Crystal  Space group  Functional  Remark  Enthalpy of formation [eV/atom]  experiment
rhombohedral VMoBr6  R-3, rhombohedral  DFT (PBEsol)  -  -0.8  -
NbVPt14  P-1  DFT (r2SCAN)  -  -0.4  -
tetragonal USbS  P4/nmm, tetragonal  DFT (r2SCAN)  -  -1.3  -
C2H6O2S  Cmcm  rVV10  -  -0.5  formation enthalpy = -449.8 kJ/mol (quoted from NIST WebBook)
cubic ScRu2  Fd-3m, cubic  DFT (LDA)  -  -0.3  -
cubic ZrS  F-43m, cubic  PET-OMat-S (machine-learned potential)  -  -1.0  -
cubic Rh7Al  Fm-3m, cubic  AM05  -  -0.3  -
orthorhombic KTi2F7  Cmmm, orthorhombic  r²SCAN+rVV10  doubtful: it includes the strain energy of another functional's geometry  -3.6  -
ZnSnCl6  R-3  PET-MAD-S 1.6 (machine-learned potential)  -  -1.1  -
tetragonal RuRh2Ga3  P4/mmm, tetragonal  DFT (r2SCAN)  -  -0.6  -
monoclinic MnCo2Pt5Ni2  P2/m, monoclinic  DFT (PBEsol)  -  -0.1  -
orthorhombic ScInSn  Cmcm, orthorhombic  PET-MAD-S 1.6 (machine-learned potential)  -  -0.5  -
trigonal Hf3Se2Te4  P-3m1, trigonal  vdW-DF3-opt1  -  -1.0  -
orthorhombic LaFeSn2  Cmcm, orthorhombic  MS-PBEl  doubtful: it includes the strain energy of another functional's geometry  -0.4  -
rhombohedral CaPd4O8  R-3m, rhombohedral  MACE-MPA-0 (machine-learned potential)  -  -0.9  -
Li2PdIn  F-43m  PET-OMat-S (machine-learned potential)  -  -0.5  -
AuSn5Sb4  I4/mmm  DFT (PBEsol)  -  0.0  -
Pb2ZrSnO6  Pmm2  SevenNet-l3i5 (machine-learned potential)  -  -1.9  -
HfZrCo4  P-3m1  hybrid DFT (HSE06)  doubtful: the cell isn't fully relaxed  -0.2  -
hexagonal TiNb2AlC2  P63/mmc, hexagonal  PET-OMAD-S (machine-learned potential)  -  -0.7  -
orthorhombic Mn3PtPdNi7  Fmmm, orthorhombic  PET-OMat-S (machine-learned potential)  -  -0.2  -
monoclinic Fe3Mn2Pt4Ni3  P2/m, monoclinic  hybrid DFT (HSE06)  not the ground state; doubtful: it includes the strain energy of another functional's geometry  -0.4  -
tetragonal CdCuAs  I41md, tetragonal  r²SCAN-L  doubtful: it includes the strain energy of another functional's geometry  0.1  -
cubic MoMnAs  P-43m, cubic  r²SCAN+rVV10  -  0.1  -